Computed values

Pb₇ScTi₈O₂₄ (P4mm) by DFT-r2SCAN => cell volume per atom 13 Å^3/atom
Y₂Ti₃O₉ (Pnma) by HSEsol => cell volume per atom 11 Å^3/atom
Sc₁₆RuAl₄₇ (I4/mmm) by DFT-r2SCAN => cell volume per atom 17 Å^3/atom
CdTi₂O₅ (Cmcm) by DFT-HSE06 => cell volume per atom 12 Å^3/atom
BiInS₂ (R3̄m) by DFT-HSE06 => cell volume per atom 26 Å^3/atom
Hf₂N (P4₂/mnm) by r2SCAN+rVV10 => cell volume per atom 15 Å^3/atom
Tl₂CdSnTe₄ (I4̄2m) by r2SCAN+rVV10 => cell volume per atom 33 Å^3/atom; vs experiment: volume 32.02 Å³/atom (175 K, diffraction)
Ti2SiC (P63/mmc) by DFT-PBEsol => cell volume per atom 13 Å^3/atom
Cs₃(SH)S (P2₁/c) by r2SCAN+rVV10 => cell volume per atom 36 Å^3/atom
Ca₃Pt₂Ga (Fd3̄m) by DFT-PBEsol => cell volume per atom 22 Å^3/atom
Sm2RhGe3 (P6/mmm) by DFT-r2SCAN => cell volume per atom 21 Å^3/atom
Bi₈NiSi₇O₂₈ (P1) by DFT-r2SCAN => cell volume per atom 14 Å^3/atom
beta-SrSi₂ by DFT-r2SCAN => cell volume per atom 23 Å^3/atom; vs experiment: volume 22.63 Å³/atom (diffraction)
Sc₆FeAs₂ (P6̄2m) by DFT-PBEsol => cell volume per atom 19 Å^3/atom
GdCrO₄ zircon by DFT-r2SCAN => cell volume per atom 14 Å^3/atom; vs experiment: volume 13.66 Å³/atom (diffraction)
Sb₄TeS₂ (R3̄m) by r2SCAN+D4 => cell volume per atom 28 Å^3/atom